DFT results

[PET-OMat-S (machine-learned potential)] orthorhombic VTiO4 (Pmc21, #26): mean atomic volume = 17 A^3/atom
[r²SCAN+D3(BJ)] monoclinic MoW3Se6Te2 (Pm, #6): mean atomic volume = 22 A^3/atom
[r²SCAN+D3(BJ)] alpha-BeCl2 (Ibam, #72): mean atomic volume = 22 A^3/atom; vs experiment: volume = 22.58 Å³/atom (diffraction)
[MACE-MPA-0+D3(BJ) (machine-learned potential)] tetragonal Sc2YLaO6 (I-42m, #121): mean atomic volume = 13 A^3/atom
[GGA-PBE] tetragonal Bi2ZnO6 (P42/mnm, #136): mean atomic volume = 13 A^3/atom
[GGA-PBEsol] rhombohedral AlScLa2O6 (R-3, #148): mean atomic volume = 12 A^3/atom
[SevenNet-0 (machine-learned potential)] orthorhombic Ti2HfC3 (Immm, #71): mean atomic volume = 11 A^3/atom
[MACE-MPA-0 (machine-learned potential)] hexagonal Sn3Hf3O2 (P-62m, #189): mean atomic volume = 20 A^3/atom
[PET-OMat-S (machine-learned potential)] tetragonal AlGaNiPd (P4mm, #99): mean atomic volume = 13 A^3/atom
[GGA-PBEsol] Rb2PdAgF6 (I4/mmm): mean atomic volume = 16 A^3/atom
[GGA-PBE] fluorite-type CoSi2: mean atomic volume = 13 A^3/atom; vs experiment: volume = 12.87 Å³/atom (diffraction)
[GGA-PBEsol] monoclinic Al3As2P (Cc, #9): mean atomic volume = 22 A^3/atom
[MACE-MPA-0+D3(BJ) (machine-learned potential)] orthorhombic Hg3CdI3Br5 (Pmm2, #25): mean atomic volume = 36 A^3/atom
[rev-vdW-DF2] trigonal Sn3SiGeC3 (P3m1, #156): mean atomic volume = 17 A^3/atom
[PET-OMat-S (machine-learned potential)] monoclinic MgSb2 (P21/m, #11): mean atomic volume = 27 A^3/atom
[r2SCAN meta-GGA] Ca3Ag3As2P (P-6): mean atomic volume = 21 A^3/atom